Simulation summary

HfZr2PdNi3Sb4 in Pm, -1.6% biaxial strain in the (001) plane by r2SCAN-L => computed energy band gap 0.0 eV
BaPb3 in Pm-3m by SCAN (remark: doubtful) => N(E) within ~0.2 eV of E_F 0.371 states/eV per atom, Fermi-surface average of v_F 4.462 10⁵ m/s
Cu2Ge in Pnma by r²SCAN => ρ 8.481 g/cc, average nearest-neighbor distance 2.563 Å, cell parameter a 5.191 Å, cell length b 3.727 Å, length of lattice vector c 8.085 Å, closest interatomic contact involving copper 2.560 Å
P in P4_2/mnm by LDA (remark: doubtful: it includes the strain energy of another functional's geometry) => energy relative to the Pa-3 phase -607.9 meV/atom
NaCrSe2 in P-3m1, at p = 4.5 GPa by DSH => magnetic moment 0.8 μ_B/atom [expt.: NaCrSe2 (R-3m) at ambient pressure: saturation moment per atom = 0.75 μB (single crystal, in a saturating field, 2 K, SQUID magnetometry)]
Mg6S5Te in C2 by PBEsol => atomic volume 24 Å^3/atom
MgSnH6 in P312 by r²SCAN => bulk modulus K 35 GPa
Ge6SnSe8 in R-3, sheared by +3.6% between the [1-100] and [0001] axes by rev-vdW-DF2 => energy relative to the unstrained structure 0.589 meV/atom, shear stress σ_s 0.201 GPa
Co4Fe3Pd in P-6m2 by OFR2 => magnetic moment 1.8 μ_B/atom
CaCdOS in P6_3mc by PBEsol => ρ 4.339 g/cc, average nearest-neighbor distance 2.273 Å, cell parameter a 3.820 Å, length of lattice vector c 12.15 Å, average Cd-site bond length (first coordination sphere) 2.126 Å
2H-GaS, -1.5% uniaxial strain parallel to [11-20] by HSE06+D3 => length of lattice vector c 15.85 Å, ρ 3.881 g/cc, average nearest-neighbor distance 2.318 Å, shortest S nearest-neighbour distance 2.318 Å, largest S–ligand distance in the first coordination shell 2.328 Å, avg. transverse strain ε_T 0.310 % [expt.: unstrained GaS (P63/mmc): density = 3.86 g/cm³ (298 K); unstrained GaS (hexagonal, P63/mmc): a = 3.587, c = 15.492 Å]
SrSiF6 in R-3 by r²SCAN => atomic volume 14 Å^3/atom
SiSSe in P2_1/c, +2% uniaxial strain parallel to [001] by LC-ωPBE => computed energy band gap 8.9 eV
4Hb-TaS2 in P63/mmc, +3% uniaxial strain along [1-100] by rev-vdW-DF2 => atomic volume 19 Å^3/atom [expt.: unstrained TaS2 (Fmm2): volume = 35.06 Å³/atom (diffraction)]
Sr2AlGaSn2H2 in P3m1 by MACE-MPA-0 (machine-learned potential) => atomic volume 22 Å^3/atom
PtPd3Co4 in I4/mmm by EAM (force field) (remark: without LO-TO splitting) => highest-frequency Γ mode without LO–TO splitting 259 1/cm